Calculated properties

## defect stannite In2HgTe4
RPBE results
cell parameter a: 6.438 angstrom
c: 13.340 angstrom
measured: a = 6.17, c = 12.3 Å (defect stannite, 298 K)

## zircon-type LuPO4 (I41/amd)
r²SCAN results
cell parameter a: 6.796 angstrom
c: 5.955 angstrom
measured: a = 6.792, c = 5.954 Å (zircon)

## lutetium(III) oxide (Lu2O3) (Ia-3, #206)
MS2 results
cell parameter a: 10.355 angstrom
measured: a = 10.391 Å (X-ray powder diffraction)

## Ta2NiS5 (Cmcm)
MS2 results
cell parameter a: 3.403 angstrom
length of lattice vector b: 13.091 angstrom
c: 15.065 angstrom
measured: a = 3.415, b = 12.146, c = 15.097 Å (orthorhombic, earlier experimental structure determination, on the paper's own axes)

## LaIr2 (Fd-3m)
r2SCAN0 results
cell parameter a: 7.656 angstrom
measured: a = 7.694 Å (single crystal, single-crystal X-ray diffraction)

## metallic rhodium (Rh) (Fm-3m, #225)
RPBE results
cell parameter a: 3.853 angstrom
measured: a = 3.804 Å (cF4)

## pyrite-type silicon diarsenide (Pa-3, #205)
r²SCAN results
cell parameter a: 6.057 angstrom
measured: a = 6.023 Å (diffraction)

## BaGd2ZnO5 (Pnma)
r2SCAN+D3 results
cell parameter a: 12.423 angstrom
length of lattice vector b: 5.749 angstrom
c: 7.118 angstrom
measured: a = 12.497, b = 5.776, c = 7.16 Å (diffraction, on the paper's own axes)

## CsCl-type cesium bromide (Pm-3m, #221)
HSEsol results
cell parameter a: 4.249 angstrom
measured: a = 4.29 Å (cubic CsCl type, quoted experimental value)

## monoclinic gallium(II) telluride
PBE0 results
cell parameter a: 18.723 angstrom
length of lattice vector b: 4.105 angstrom
c: 11.020 angstrom
unit cell parameter beta: 109.32 degrees
measured: a = 17.404, b = 4.077, c = 10.456 Å (on the paper's own axes)

## Zr5Ge3 (P63/mcm)
r2SCAN0 results
cell parameter a: 8.062 angstrom
c: 5.575 angstrom
measured: a = 7.99 Å (Mn5Si3 type, at 31.2% Ge)

## cubic perovskite potassium nickel trifluoride
LAK results
cell parameter a: 4.020 angstrom
measured: a = 4.012 Å

## marcasite-type osmium diantimonide
HSEsol results
cell parameter a: 5.907 angstrom
length of lattice vector b: 6.648 angstrom
c: 3.182 angstrom
measured: a = 5.941, b = 6.687, c = 3.211 Å (diffraction, on the paper's own axes)

## orthorhombic GeS2 (Fdd2)
GGA-PBE results
remark: it relaxed far from the starting structure
cell parameter a: 11.049 angstrom
length of lattice vector b: 23.042 angstrom
c: 8.403 angstrom
measured: a = 11.66, b = 22.34, c = 6.86 Å (diffraction, on the paper's own axes)

## potassium disilicate (K2Si2O5) (Cc, #9)
LAK results
cell parameter a: 16.344 angstrom
length of lattice vector b: 11.235 angstrom
c: 9.920 angstrom
unit cell parameter beta: 116.02 degrees

## SnMnCo2 (Fm-3m, #225)
r2SCAN0 results
cell parameter a: 6.229 angstrom
measured: a = 6.003 Å (Cu2MnAl type)

## half-Heusler SnCoTi
r2SCAN+D3 results
cell parameter a: 5.902 angstrom
measured: a = 6.009 Å (diffraction)

## FeOCl (Pmmn)
RPBE results
remark: it relaxed far from the starting structure
cell parameter a: 3.414 angstrom
length of lattice vector b: 3.751 angstrom
c: 9.526 angstrom
measured: a = 3.302, b = 3.78, c = 7.917 Å (diffraction, on the paper's own axes)

## Cr3Si-type trimolybdenum silicide
rev-vdW-DF2 results
cell parameter a: 4.890 angstrom
measured: a = 4.892 Å (A15)

## LMP (LiMnPO4) (Pnma, #62)
r2SCAN+D3 results
remark: D3 may have made this false
cell parameter a: 10.377 angstrom
length of lattice vector b: 6.074 angstrom
c: 4.699 angstrom
measured: a = 10.46, b = 6.1, c = 4.744 Å (diffraction, on the paper's own axes)

## matlockite-type barium fluoride chloride
B3LYP results
cell parameter a: 4.463 angstrom
c: 7.369 angstrom
measured: a = 4.38, c = 7.23 Å (E01 type, X-ray diffraction)

## lanthanum oxysulfate (La2O2(SO4)) (C2/c, #15)
DFT-LDA results
cell parameter a: 14.198 angstrom
length of lattice vector b: 4.210 angstrom
c: 8.218 angstrom
unit cell parameter beta: 106.90 degrees
measured: a = 14.349, b = 4.285, c = 8.386 Å (powder, neutron and X-ray diffraction, on the paper's own axes)

## θ-Al13Fe4 (C2/m, #12)
GGA-PBEsol results
cell parameter a: 15.312 angstrom
length of lattice vector b: 7.960 angstrom
c: 12.330 angstrom
unit cell parameter beta: 107.67 degrees
measured: a = 15.495, b = 8.084, c = 12.491 Å (monoclinic, powder XRD, on the paper's own axes)

## CdTmCsTe3 (Cmcm, #63)
SCAN results
cell parameter a: 4.467 angstrom
length of lattice vector b: 17.069 angstrom
c: 11.710 angstrom
measured: a = 4.457, b = 16.824, c = 11.696 Å (293 K, diffraction, on the paper's own axes)

## marcasite-type ruthenium diantimonide
r2SCAN+D4 results
cell parameter a: 5.963 angstrom
length of lattice vector b: 6.694 angstrom
c: 3.199 angstrom
measured: a = 5.951, b = 6.674, c = 3.179 Å (diffraction, on the paper's own axes)

## dicalcium ferrite (Ca2Fe2O5) (Pnma, #62)
rVV10 results
cell parameter a: 5.496 angstrom
length of lattice vector b: 14.824 angstrom
c: 5.570 angstrom
measured: a = 5.426, c = 5.597 Å (powder, 295 K, X-ray Rietveld refinement, on the paper's own axes)

## TiCu3LiS4 (P-43m, #215)
optB88-vdW results
cell parameter a: 5.497 angstrom
measured: a = 5.506 Å (single crystal, 293 K, single-crystal X-ray diffraction)

## demicheleite-(Br) (bismuth sulfide bromide)
r2SCAN+D4 results
cell parameter a: 8.277 angstrom
length of lattice vector b: 4.065 angstrom
c: 9.901 angstrom
measured: a = 8.155, b = 4.064, c = 9.86 Å (powder X-ray diffraction, on the paper's own axes)

## Be2C (Fm-3m)
vdW-DF3-opt2 results
cell parameter a: 4.315 angstrom
measured: a = 4.34 Å (CaF2 type)

## stage-1 rubidium graphite
BEEF-vdW results
cell parameter a: 4.966 angstrom
length of lattice vector b: 8.601 angstrom
c: 23.511 angstrom
measured: a = 4.926, b = 8.532, c = 22.471 Å (X-ray diffraction, on the paper's own axes)

## tetragonal CsAuBr3 perovskite (I4/mmm)
HSE results
cell parameter a: 7.954 angstrom
c: 11.731 angstrom
measured: a = 7.787 Å (tetragonal distorted perovskite, single crystal, 298 K, single-crystal X-ray diffraction)

## CrSb2 (Pnnm)
MS2 results
cell parameter a: 5.973 angstrom
length of lattice vector b: 6.871 angstrom
c: 3.289 angstrom
measured: a = 6.02 Å (γ oP6, on the paper's own axes)